mercury indium selenide (I-42m) by hybrid DFT (HSE06) -> theoretical smallest direct gap 1.37 eV; vs experimental value: HgIn2Se4 (I-4): band gap 1.45 eV
Y₈Ca₃N₉H₂ (C2/m) by r²SCAN+rVV10 -> ΔHf -1.65 eV atom⁻¹
KSbB₂O₆ (R-3) by DFT (r2SCAN) -> average volume per atom 12.6 Å3/atom; vs experimental value: KSbB2O6 (Cc): volume 12.15 Å³/atom (293 K, diffraction)
Zn3TeO6 (R-3) by DFT (r2SCAN) -> crystallographic density Dx 6.22 g/cm^3, formation energy with respect to competing phases 30 meV per atom, energy of cohesion 3.82 eV atom⁻¹
Y2MoN3 (Immm) by DFT (r2SCAN) -> average volume per atom 13.6 Å3/atom
PbSn2S6 (P-31m) by r²SCAN+rVV10 -> crystallographic density Dx 4.99 g/cm^3, formation energy with respect to competing phases 133 meV per atom, energy of cohesion 3.54 eV atom⁻¹
solid solution of 46 mol% GaAs in GaSb, Be-doped at a level of 10^19.62 cm⁻³, after growth at 400 °C with anion share 0.45 by our DFT code (r²SCAN) (remark: in holes, at the solubility limit) -> log₁₀(doping limit/cm⁻³) 19.99
BiErPbO₄ (P4₂/m) by DFT (r2SCAN) (remark: 4f moments left out) -> magnetization M 0.00 μB/atom
solid solution of 10 mol% CdTe in ZnTe, As-doped at a level of 10^17.3 cm⁻³, after growth at 600 °C with anion share 0.1 by VASP (PBEsol with hybrid band edges) -> log10 of the free hole concentration p in cm⁻³ 17.22, acceptor transition level relative to the VBM 0.0519 eV, log10 of the compensating charge concentration in cm⁻³ 14.76, dopant supersaturation -0.454 eV
SnInBaH (0001) surface (P3m1) by r²SCAN+rVV10 (remark: may be polar) -> E_surf 0.73 J m-2
(Nb, O) co-doped MoS₂–5% WS₂ (10^20.6 cm⁻³ Nb, 10^16.3 cm⁻³ O) annealed at 675 °C after growth at 1100 °C in 10^−4 bar of hydrogen at anion share 1 by our DFT code (r²SCAN) (remark: hydrogen from H2 or its compound with the anion, whichever gives it the lower chemical potential) -> log10 of the free hole concentration p in cm⁻³ 20.60, log10 of the solid solubility limit in atoms/cm³ 20.71, dopant supersaturation -0.0807 eV
NV⁻ in 3C-SiC with back Sn+Sn+Sn at (−2, −2, −2)% strain, 3.9% ¹³C and 0.5% ²⁹Si by r²SCAN with broken-symmetry determinants -> singlet energy relative to the triplet 0.19 eV
beta-TaON (P21/c) by DFT (r2SCAN) -> crystallographic density Dx 10.95 g/cm^3, formation energy with respect to competing phases -53 meV per atom, energy of cohesion 7.37 eV atom⁻¹
AlB₂N₃ (P-62m) by r²SCAN+D4 -> ΔHf -1.15 eV atom⁻¹
InSr₃P₃ (Pnma) by the study of doping limits (r²SCAN+rVV10, against HSE06's band edges) -> depth of the n-type pinning level below the bottom of the conduction band -0.29 eV, p-type doping limit above the VBM 0.07 eV
caesium azide (C2/m) by r²SCAN+rVV10 -> ΔHf -0.24 eV atom⁻¹; vs experimental value: CsN3 (I4/mcm): formation enthalpy -10 kJ/mol